BaMo2O2(P2O7)2 (P21/c): calculated and measured properties

Volume
- calculated, r2SCAN+U: 13.35 Å³/atom
- lab: 13.17 Å³/atom (diffraction)